Calculated properties

DFT-r2SCAN gives chromium at the manganese position (Cr_Mn) in MnGaGe (space group P4/nmm) (1 in 8) (remark: doubtful: it includes the strain energy of another functional's geometry) a ΔE_sub of -0.1 eV.

LAK gives Sr3SiO (space group Pnma) (remark: doubtful: it includes the strain energy of another functional's geometry) an enthalpy of formation of -1.5 eV atom⁻¹.

DFT-HSE06 predicts that substitutional Zn on the B site (site 1 of 5) in MgB₇ (magnesium heptaboride) (space group Imma) (1 in 28) has a calculated largest energy gap near the Fermi level of 1.011 eV and a calculated E_LUMO − E_HOMO of 0.000 eV. When undoped MgB7 (Imma) is measured, the band gap is 1.9 eV (single crystal, UV-vis spectroscopy).

DFT-r2SCAN predicts that a neutral Zn vacancy in Hf5ZnSb3 (space group P63/mcm) (36-atom cell, from the pure elements) has an energy of formation of 1.4 eV.

mTASK predicts that a neutral Sn vacancy in Mg4AlSn (space group P4/mmm) (24-atom cell) has a DOS near EF (about ±0.4 eV) of 0.300 states/eV per atom.

vdW-DF2 predicts that Ga4SbP3 (space group P63mc) has a calculated band-gap energy of 0.0 eV.

DFT-HSE06 gives the Ba2CaFeO6(110) surface (space group Fm-3m) (8.7 Å film) a calculated band-gap energy of 0.0 eV.

DFT-r2SCAN gives the Ca4Mg5Sc(110) surface (space group P4/mmm) (8.0 Å film) a mean nearest-neighbour distance of 3.254 Å, a slab thickness d between the centres of the outermost atoms of 5.802 Å and a minimum interatomic distance of 2.969 Å.

DFT-r2SCAN gives the Pd3ZnIn2(101) surface (space group P4/mmm) (9.0 Å film) an E_surf of 1.3 J m-2.

PBEsol+DMFT predicts that a sheet of VSe2H (space group R3m) (1 layer) has a largest screened d-shell local moment in the paramagnetic phase of 0.000 μ_B and a maximum instantaneous local moment of a d shell of 1.760 μ_B.

DFT-PBEsol predicts that the Y2FeC2(010) surface (space group C2/m) (10.0 Å film) has a net magnetization of 0.2 μB per atom.

DFT-r2SCAN gives the SrAg4Ge2(100) surface (space group Cmmm) (4.4 Å film) a work function of 3.5 eV.

optB88-vdW gives the (111) surface of ceria (CeO2) (space group Fm-3m) (6.2 Å film) a conduction band minimum below the vacuum level of 5.3 eV. In experiments on CeO2 (Fm-3m), the electron affinity is 4 eV (from conduction band minimum versus vacuum).

DFT-r2SCAN predicts that the lacunar spinel V4GaSe8(001) surface (space group F-43m) (5.0 Å film) (remark: doubtful) has an ionisation energy of 5.1 eV.

DFT-HSE06 predicts that ordered InP0.5As0.5 (space group Pmc21) has a volume of 27 Å^3/atom.

PET-OMat-S (machine-learned potential) gives Mg2AuSn (space group P4/mmm) an enthalpy of formation of -0.4 eV atom⁻¹.